Compound	Space group	Case	Method	Remark	Result	experiment
V4ZnAlC2	P-6m2	+2% uniaxial strain along [1-100]	HSE06	-	theoretical band gap 0.0 eV	-
Pb4Si3	R3m	-	r2SCAN	-	density of states within about 0.4 eV of the Fermi level 0.282 states/eV per atom	-
HfTaGe	P4/nmm	-	vdW-DF2	-	density of states within about 0.2 eV of the Fermi level 0.358 states/eV per atom	-
VReFe4	F-43m	-	PET-OMat-S (machine-learned potential)	without LO-TO splitting	highest zone-center phonon frequency 385 cm⁻¹	-
Zn4S2SeTe	P3m1	-	HSE06@PBE	-	theoretical smallest direct gap 1.109 eV	-
SrHOF	P6_3mc	-	r2SCAN	-	formation energy -2.8 eV per atom	-
La3Pd4Hg4	Immm	-	r2SCAN+D3(BJ)-ATM+SOC	doubtful: it includes the strain energy of another functional's geometry	formation energy -0.7 eV per atom	-
Gd2S3-type yttrium(III) oxide	Pnma	under 5 GPa	CHGNet 0.3.0 (machine-learned potential)	-	volume 13 Å³ per atom	Y2O3 (Ia-3) at ambient pressure: volume = 14.87 Å³/atom (diffraction)